Computed values

- cubic Hf4C3N (space group Pm-3m): DFT (r2SCAN) formation energy -1.35 eV per atom
- cubic LaYSn6 (space group Fm-3m): DFT (r2SCAN) formation energy -0.47 eV per atom
- trigonal GaHfO3 (space group P-31m): DFT (r2SCAN) formation energy -2.84 eV per atom
- monoclinic YbNb8C6As4 (space group P2/m): DFT (r2SCAN) formation energy -0.63 eV per atom
- monoclinic tin(IV) sulfate (Sn(SO4)2) (space group Pc): hybrid DFT (HSE06) formation energy -1.36 eV per atom; vs lab value: Sn(SO4)2 (phase not stated): formation enthalpy -389.4 kcal/mol, or -1.535 eV/atom (298 K)
- cubic RbCuSi2 (space group Fd-3m): DFT (r2SCAN) formation energy -0.03 eV per atom
- cubic Pd3Pb (space group Pm-3m): DFT (r2SCAN) formation energy -0.32 eV per atom; vs lab value: formation enthalpy -118.4 kJ/mol (high-temperature direct synthesis calorimetry)
- orthorhombic germanium dibromide (GeBr2) (space group Fdd2): r2SCAN+rVV10 formation energy -0.54 eV per atom
- Ir2OsAs2S4 (space group P21/c), no spin: DFT (r2SCAN) formation energy -0.59 eV per atom
- trigonal SrTi15C12O6 (space group P-31m): DFT (r2SCAN) formation energy -1.67 eV per atom
- WTe2 (space group R3m): r2SCAN+rVV10 formation energy -0.07 eV per atom; vs lab value: WTe2 (Pmn21): formation enthalpy -38 kJ/mol (single crystal, 298.15 K, fluorine combustion calorimetry)
- monoclinic RbZr10O4N8 (space group P2/m): DFT (r2SCAN) formation energy -2.30 eV per atom
- CrTa16Mo7O48 (space group P1): r2SCAN+U formation energy -2.74 eV per atom
- Sm(SeO4)(OH) (space group P-1): r2SCAN+rVV10 formation energy -1.88 eV per atom
- monoclinic NaAcN2H2 (space group C2/m): PBE0 formation energy -0.66 eV per atom
- tetragonal EuAg8Hg15B8Se32 (space group P-4): r2SCAN+rVV10 formation energy -0.22 eV per atom
- monoclinic Sr2BeO3 (space group C2/c): DFT (r2SCAN) formation energy -2.90 eV per atom
- Mn4Pd (space group Immm): DFT (r2SCAN) formation energy -0.21 eV per atom
- MoOF4 (space group P21/c): r2SCAN+rVV10 formation energy -2.63 eV per atom; vs lab value: formation enthalpy -1380 kJ/mol
- tetragonal TiGeO4 (space group I-4m2): r2SCAN+rVV10 formation energy -2.57 eV per atom
- CuZn6Be6GeS14 (space group R3): r2SCANh formation energy -0.94 eV per atom
- trigonal Rb3K3Sn2O3I4 (space group P-3m1): r2SCAN+rVV10 formation energy -1.65 eV per atom
- hexagonal CaRe8Ru47 (space group P-6m2): DFT (r2SCAN) formation energy 0.00 eV per atom
- triclinic Cu16Cd7InCmSn7Te24S8 (space group P1): r2SCAN+rVV10 formation energy -0.33 eV per atom
- tetragonal titanium(II) sulfide (TiS) (space group P4/nmm): r2SCAN+rVV10 formation energy -1.52 eV per atom; vs lab value: TiS (P63/mmc): formation enthalpy -63.4 kcal/mol (298 K)
- triclinic NaCd11Zn11BO24 (space group P1): B3LYP formation energy -1.42 eV per atom
- Cs3(PF6)Te (space group P4/mbm): r2SCAN+rVV10 formation energy -2.52 eV per atom
- triclinic PbMn4O7(SeO3) (space group P1): r2SCAN+U+rVV10 formation energy -1.61 eV per atom
- rhombohedral TiTa6Fe6 (space group R-3m): DFT (r2SCAN) formation energy -0.11 eV per atom
- inverse spinel magnesium ferrite (space group P4122): DFT (r2SCAN) formation energy -2.08 eV per atom; vs lab value: MgFe2O4 (Fd-3m): formation enthalpy -341.4 kcal/mol (298 K)
- Lu3BiS6 (space group C2/m): r2SCAN+rVV10 formation energy -1.76 eV per atom
- CuAg5 (space group P-62m): DFT (r2SCAN) formation energy 0.07 eV per atom